formula; space group; case; theory; remark; result; measured
H2Mg2SiO5; Imm2; +2% biaxial strain in the (001) plane, other dimensions held; DFT (PBEsol); -; calculated direct gap E_g,dir 4.475 eV; -
Li2TaAsO6; R-3; -; DFT (PBE); -; θ_D from the mean sound velocity 656.0 K; -
Ge2MoCrTe6; -; 2D form, biaxial strain ε_∥ = +1%; DFT (PBE); -; magnetic moment per atom 0.6 μB per atom; -
KO3Cl; Pnma; +6.75% shear strain between [001] and [100]; HSE06@PBE; doubtful: the step to a band edge, which was taken from another method's bands, may not hold here; calculated direct gap E_g,dir 7.396 eV; unstrained KO3Cl (P21/m): band gap = 8.0 eV (reflection and photoemission yield spectra)
CsCl-type ZrRh; -; with the lattice vectors of CuZr; DFT (PBEsol); -; "density of states N(E) averaged over approximately E_F ± 0.2 eV 0.905 states/eV per atom; avg. Fermi velocity v_F 5.746 10⁵ m/s"; -
NiPd3Ge4; Pm, No. 6; pressure: 10 GPa; DFT (PBEsol); -; density of states N(E) averaged over approximately E_F ± 0.2 eV 0.256 states/eV per atom; -
TiSnBa2O6; Pmm2, No. 25; -; hybrid DFT (HSE06); -; calculated E_g 3.6 eV; -
Ta2K2P3Cl3; Amm2, No. 38; -; MACE-MPA-0 (machine-learned potential); -; E_form -0.6 eV per atom; -
Ti4AlN3; P63/mmc; -; GFN1-xTB (tight binding); -; cell volume per atom 10 Å^3/atom; volume = 11.33 Å³/atom (diffraction)
Ti2WNbO8; Immm, No. 71; under uniaxial strain of +4.5% in the [100] direction; CHGNet 0.3.0 (machine-learned potential); -; cell volume per atom 12 Å^3/atom; -
AgCoFeCr; F-43m, No. 216; with the lattice vectors of CrFeCoZn; DFT (r2SCAN); -; magnetic moment per atom 2.0 μB per atom; -
SnGe13; Cm, No. 8; -3% biaxial strain in (010), no Poisson relaxation; SevenNet-l3i5 (machine-learned potential); -; "E_strained − E_unstrained 19.93 meV/atom; mean in-plane stress σ_∥ (positive = tensile) -4.729 GPa"; -
Cd2SSe; P4/mmm, No. 123; initial symmetry Pmm2; PW91+SOC; doubtful; density of states N(E) averaged over approximately E_F ± 0.2 eV 0.104 states/eV per atom; -
ZrSi3O8; Fmm2; -; DFT (PBE); -; calculated E_g 4.9 eV; -
Ga4In4SSe7; Pm, No. 6; under uniaxial strain of -1.2% in the [010] direction; PBE+D3(BJ); -; cell volume per atom 26 Å^3/atom; -
WZn4O7; F-43m, No. 216; -; PET-MAD-S 1.6 (machine-learned potential); without LO-TO splitting; highest phonon wavenumber at q = 0 (without LO–TO splitting) 799 cm^-1; -
chromium disilicide; Fm-3m, No. 225; -; WC; -; "density of states N(E) averaged over approximately E_F ± 0.2 eV 0.892 states/eV per atom; avg. Fermi velocity v_F 3.869 10⁵ m/s; spin polarization near E_F -14.11 %; highest spin magnetic moment among all atomic sites 1.973 μB; ΔE (vs. P6422 phase) 573.0 meV/atom"; -
Ni2Pt3Fe5; P4/mmm, No. 123; -; SevenNet-0 (machine-learned potential); without LO-TO splitting; highest phonon wavenumber at q = 0 (without LO–TO splitting) 293 cm^-1; -
CoMnRuSi; F-43m, No. 216; -; DFT (PBEsol); -; calculated E_g 0.0 eV; -
ZnCd4Te5; Imm2, No. 44; biaxial ε_∥ = -2%, (001) plane; vdW-DF-C09; -; cell volume per atom 33 Å^3/atom; -
GaInPAs; I2_12_12_1, No. 24; under uniaxial strain of -1.5% in the [010] direction; DFT (PBE); -; "E_strained − E_unstrained 1.072 meV/atom; uniaxial normal stress (compression negative) -0.903 GPa"; -
GeSi3O8; P3m1, No. 156; -; DFT (PBEsol); -; cell volume per atom 18 Å^3/atom; -
perovskite yttrium chromite; -; +2% biaxial strain in (100), no Poisson relaxation; revTPSS; "not the ground state; doubtful"; conduction-band effective mass 1.85 mₑ; -
NiCoFe2; I-4m2, No. 119; -; PET-OMat-S (machine-learned potential); -; E_form 0.0 eV per atom; -
Cu4CoIrMoW; Amm2, No. 38; biaxial ε_∥ = +1%, (001) plane; DFT (r2SCAN); -; "cell length a 4.309 Å; b-axis lattice constant 5.264 Å; unit cell dimension c 9.192 Å; ρ 12.51 g/cm³; average nearest-neighbor distance ⟨d_NN⟩ 2.502 Å; shortest center-to-vertex distance in the Mo coordination polyhedron 2.492 Å"; -
Al2Ga2PSb3; Pm, No. 6; biaxial ε_∥ = +0.75%, (001) plane; MACE-MPA-0+D3(BJ) (machine-learned potential); -; "E_strained − E_unstrained 1.071 meV/atom; mean in-plane stress σ_∥ (positive = tensile) 0.849 GPa"; -
beta-quartz silicon dioxide; -; under uniaxial strain of -1.5% in the [1-100] direction; BKS (force field); -; cell volume per atom 14 Å^3/atom; unstrained SiO2 (P6222): volume = 13.23 Å³/atom (diffraction)
Au2PbSnO4; P-3m1; at 10 GPa; DFT (PBE); -; density of states N(E) averaged over approximately E_F ± 0.2 eV 0.324 states/eV per atom; -
Ru2TaLi; Fm-3m, No. 225; -; DFT (r2SCAN); -; cell volume per atom 14 Å^3/atom; -
h-BN; P63/mmc; +1.5% biaxial strain in the (0001) plane; vdW-DF; doubtful; directionally averaged hole effective mass (harmonic mean) 0.999 mₑ; -
PbGeNAs; P3m1, No. 156; -; PET-OMat-S (machine-learned potential); -; "stiffness matrix element C11 129.1 GPa; stiffness matrix element C12 70.81 GPa; stiffness matrix element C13 16.22 GPa; stiffness matrix element C33 101.4 GPa; stiffness matrix element C44 -9.12 GPa"; -
Co6MoW; P-6m2, No. 187; pressure: 5 GPa; DFT (PBEsol); -; "density of states N(E) averaged over approximately E_F ± 0.2 eV 0.807 states/eV per atom; spin polarization near E_F -3.19 %; highest spin magnetic moment among all atomic sites 0.275 μB"; -